DFT results

PET-OMat-S (machine-learned potential) run on trigonal Fe₅In in P-3m1 finished: E_f = 0.12 eV atom⁻¹
LDA run on trigonal TiVBr₆ in P-31m (remark: doubtful: it includes the strain energy of another functional's geometry) finished: E_f = -1.38 eV atom⁻¹
HSE06 run on trigonal LaZrCo₂Ge₂ in P-3m1 finished: E_f = -0.51 eV atom⁻¹
PET-OMat-S (machine-learned potential) run on monoclinic ordered Sc₀.₈Ga₀.₂N in C2/m finished: E_f = -1.56 eV atom⁻¹
LDA run on rhombohedral ordered Ge₀.₂Si₀.₈C in R3m (remark: doubtful: it includes the strain energy of another functional's geometry) finished: E_f = -0.11 eV atom⁻¹
r2SCAN run on trigonal KNaPH in P3m1 finished: E_f = -0.42 eV atom⁻¹
LDA run on rhombohedral AgCu₅ in R32 (remark: doubtful: it includes the strain energy of another functional's geometry) finished: E_f = 0.10 eV atom⁻¹
MS0 run on tetragonal AgNiGaAl in P4mm finished: E_f = -0.31 eV atom⁻¹
PBEsol run on monoclinic ordered AgAlS₀.₅Se₁.₅ in C2 finished: E_f = -0.62 eV atom⁻¹
r2SCAN run on orthorhombic RbAg₂Cl₃ in Immm finished: E_f = -1.17 eV atom⁻¹
r²SCAN+D3(BJ)-ATM run on CBiO3 in R-3m finished: E_f = -1.34 eV atom⁻¹
optB86b-vdW run on triclinic LiAgCdSiSe₃Te in P1 finished: E_f = -0.48 eV atom⁻¹
optB88-vdW run on Sr2TeI2 in P-3m1 finished: E_f = -2.04 eV atom⁻¹
HSE06 run on rhombohedral ZnAg in R-3m (remark: doubtful: it includes the strain energy of another functional's geometry) finished: E_f = -0.04 eV atom⁻¹ [observed: ZnAg (β-brass (B2), Pm-3m): formation enthalpy -6.27 kJ/mol (298 K)]
RPA@r²SCAN run on rhombohedral AlSe (aluminum monoselenide) in R-3m finished: E_f = -0.92 eV atom⁻¹
PBEsol run on tetragonal CsRbHgO₂ in I4mm finished: E_f = -1.09 eV atom⁻¹
HSE06 run on Zr2SSe3 in P-3m1 (remark: doubtful: it includes the strain energy of another functional's geometry) finished: E_f = -1.60 eV atom⁻¹
r2SCAN run on cubic distrontium silicide in Fm-3m finished: E_f = -0.46 eV atom⁻¹ [observed: Sr2Si (Pnma): formation enthalpy -0.4115 eV/atom (powder, 298 K, Knudsen effusion mass spectrometry and weight loss)]
LAK run on tetragonal CoInSn₄ in P4/mmm finished: E_f = 0.27 eV atom⁻¹
PBEsol run on tetragonal AgPtCu in P4/nmm finished: E_f = -0.05 eV atom⁻¹
rVV10 run on monoclinic ordered In₀.₇₅Ga₀.₂₅As₀.₇₅Sb₀.₂₅ in Cm (remark: doubtful: it includes the strain energy of another functional's geometry) finished: E_f = -0.15 eV atom⁻¹
LDA run on orthorhombic LaYGaGe in Amm2 finished: E_f = -0.80 eV atom⁻¹
r2SCAN run on orthorhombic WRhPt in Imm2 finished: E_f = -0.31 eV atom⁻¹
HSE06 run on tetragonal VNiGa in I4mm finished: E_f = -0.28 eV atom⁻¹